First-principles data

According to HSE06, delafossite AgInO₂ (R3̄m, rhombohedral) has a calculated least direct gap of 2.56 eV. Experiment gives it a smallest direct gap of 3.0 eV (3-layer polytype, powder, diffuse reflectance). At the HSE06 level, monoclinic Al₄O₈Ti (C2/m, monoclinic) shows a calculated least direct gap of 4.21 eV. According to HSE06, monoclinic Br₆Li₃Lu (C2, monoclinic) has a calculated least direct gap of 5.85 eV. According to HSE06, monoclinic Ge₂LaO₇Sc (P2₁/c, monoclinic) has a calculated least direct gap of 5.47 eV and a calculated band gap with spin-orbit coupling of 5.47 eV. According to HSE06, trigonal F₆IrTl₂ (P3̄m1, trigonal) has a calculated least direct gap of 2.05 eV. According to HSE06, rhombohedral IrMg₃O₆ (R3̄, rhombohedral) has a calculated least direct gap of 1.94 eV. According to HSE06, monoclinic O₉V₃Y (P2₁/m, monoclinic) has a calculated least direct gap of 4.17 eV, a density of 3.97 g/cm³ and an energy above competing phases of 66 meV/atom. According to HSE06+D3, orthorhombic GeHfTe₄ (Cmc2₁, orthorhombic) has a calculated least direct gap of 0.66 eV, a density of 7.75 g/cm³ and an energy above competing phases of -20 meV/atom. In experiments on it, the density is 7.35 g/cm³ (orthorhombic, 113 K, X-ray density). According to HSE06, spiroffite (Mn₂O₈Te₃) has a calculated least direct gap of 3.65 eV. According to HSE06, Cd2Sn3O8 (P4332) has a calculated least direct gap of 3.11 eV. At the HSE06 level, rhombohedral O₃PtZn (R3̄, rhombohedral) shows a calculated least direct gap of 3.50 eV. According to HSE06, DySF (P4/nmm) (remark: 4f levels left out) has a calculated least direct gap of 2.16 eV and a calculated band gap with spin-orbit coupling of 2.07 eV. According to r2SCAN+U, monoclinic CuO₁₂P₃V₂ (C2, monoclinic) has a calculated least direct gap of 0.36 eV. At the r2SCAN0 level, AlO₃Sc perovskite shows a calculated least direct gap of 7.97 eV, a density of 4.37 g/cm³ and an energy above competing phases of 15 meV/atom. When it is measured, the density is 4.28 g/cm³ (perovskite). At the HSE06+D3 level, CdGa4As4Se (R3m) shows a calculated least direct gap of 1.36 eV, a calculated band gap with spin-orbit coupling of 1.24 eV, a density of 5.55 g/cm³ and an energy above competing phases of 26 meV/atom. At the HSE06 level, monoclinic Cu₂GeS₃TeZn (Cm, monoclinic) shows a calculated least direct gap of 1.22 eV, a density of 4.87 g/cm³ and an energy above competing phases of 45 meV/atom. According to HSE06, monoclinic Na₂O₁₃Ti₆ (C2/m, monoclinic) has a calculated least direct gap of 4.67 eV. Experimentally, it has a band gap of 3.5 eV (powder). According to HSE06, tetragonal Al₁₄O₃₃Sr₁₂ (I4̄, tetragonal) has a calculated least direct gap of 2.84 eV and a calculated band gap with spin-orbit coupling of 2.83 eV. At the HSE06 level, Cu2BeSiTe4 (I-42m) shows a calculated least direct gap of 1.06 eV. According to r2SCANh, rhombohedral ordered Hg₀.₂Cd₀.₈Te (R3m, rhombohedral) has a calculated least direct gap of 1.06 eV, a density of 6.09 g/cm³ and an energy above competing phases of 2 meV/atom. Experiment gives Hg0.2Cd0.8Te (alloy, F-43m) a band gap of 1.05 eV (300 K, optical transmission). According to r2SCAN+rVV10, monoclinic C₂H₅N₃S₂ (P2₁/c, monoclinic) has a calculated least direct gap of 2.77 eV. At the HSE06 level, NdBiO3 (R3c) (remark: 4f levels left out) shows a calculated least direct gap of 4.48 eV and a calculated band gap with spin-orbit coupling of 3.84 eV. According to HSE06+D3, orthorhombic LiNaTe (Pnma, orthorhombic) has a calculated least direct gap of 3.62 eV, a density of 3.96 g/cm³ and an energy above competing phases of -54 meV/atom. At the HSE06 level, AgIn3Sb2Te2 (P-4m2) shows a calculated least direct gap of 0.39 eV.